Simulation summary

With PBE0@PBE, we obtain for LiGaS$_{2}$ [Pna2$_{1}$] a calculated minimum vertical band gap of 4.826 eV. Experiment gives it a band gap of 4.15 eV (orthorhombic Pna21, single crystal, optical absorption).
Calculations on an In$_\text{i}$[0] center in InAl$_{2}$Sb$_{3}$ [P3m1] (36-atom supercell, elemental reference states) with r²SCAN+rVV10 (remark: doubtful: it includes the strain energy of another functional's geometry) yield an energy of formation of 2.2 eV.
With DFT (PBEsol), we obtain for CuPdSn$_{8}$ [C222] a ΔE$_{f}$ of -0.2 eV atom⁻¹.
Calculations on the (100) surface of NbNi3 [Pmmn] (8.4 Å film) with DFT (PBEsol) yield an E$_{vac}$ − E$_{F}$ of 4.8 eV.
Calculations on Au$_{3}$CdSn [P3m1] with DFT (PBEsol) yield a length of lattice vector a of 4.580 Å, a c lattice constant of 5.686 Å, a theoretical density of 13.22 g cm⁻³, an average distance from each atom to its closest neighbor of 2.781 Å and an avg. distance from Sn to its 11 NNs of 3.070 Å.
Calculations on a Rb dopant on a Cs site (RbCs) in cubic perovskite cesium cadmium fluoride (1 of 8 replaced) with HSEsol yield a calculated maximum gap around the Fermi energy of 5.231 eV and a calculated E$_{LUMO}$ − E$_{HOMO}$ of 5.231 eV.
Calculations on a Va$_\text{Si}$[0] center (site 10 of 10) in ordered Sn$_{0.0625}$Ge$_{0.0625}$Si$_{0.875}$ [Cm] (simulation box of 32 atoms) with DFT (PBEsol) yield an average outward breathing displacement of the defect's nearest neighbours of -0.345 Å and a largest host-atom relaxation distance of 1.084 Å.
Calculations on ZrTa$_{5}$C$_{6}$ [P$\bar{3}$m1] with DFT (PBE) yield a D(E) averaged from about 0.4 eV below to about 0.4 eV above E$_{F}$ of 0.304 states/eV per atom.
With vdW-DF-cx, we obtain for zinc-blende Si$_{0.5}$Ge$_{0.5}$ a mean atomic volume of 21 Å³ per atom.
With RPBE, we obtain for a S$_\text{Sn}$ center in ordered Si$_{0.5}$Sn$_{0.5}$ [Pmma] (sublattice concentration 1/16) a D(E) averaged from about 0.4 eV below to about 0.4 eV above E$_{F}$ of 0.140 states/eV per atom.
Calculations on a Va$_\text{As}$[0] center in KHgAs [P6$_{3}$/mmc] (simulation box of 24 atoms) with HSE06 hybrid DFT yield a calculated E$_{LUMO}$ − E$_{HOMO}$ of 0.000 eV.
With revPBE, we obtain for a neutral C vacancy (next to 3 Si and 1 Ti) in TiSiC2 [P63mc] (32-atom cell) (remark: doubtful: the moment doesn't fit the electron count, so bands are partly filled on this k-mesh) a calculated E$_{LUMO}$ − E$_{HOMO}$ of 0.000 eV.
Calculations on a Sb$_\text{Se}$ center (site 3 of 3) in ordered In$_{0.25}$Ga$_{0.75}$Se$_{0.75}$S$_{0.25}$ [P3m1] (sublattice concentration 1/12) with HSE06 hybrid DFT yield a calculated E$_{LUMO}$ − E$_{HOMO}$ of 0.000 eV.
Calculations on a Va$_\text{Ga}$[0] center in a sheet of GaGeTe (simulation box of 24 atoms) with DFT (PBE) (remark: doubtful) yield a net spin magnetic moment per cell of 0.336 μB and a maximum local spin moment of 0.135 μB.
With r2SCAN meta-GGA, we obtain for MnFe$_{5}$(100) [P2/m] (4.8 Å thick layer) (remark: doubtful) an E$_{vac}$ − E$_{F}$ of 4.2 eV.
With HSE06@PBE, we obtain for a nanosheet of NbOI$_{2}$ [C2] (1-layer-thick film) a calculated bandgap energy of 1.7 eV. Measurements on NbOI2 (C2) find an optical gap of 1.74 eV (nanostructure, 100 nm, optical absorption).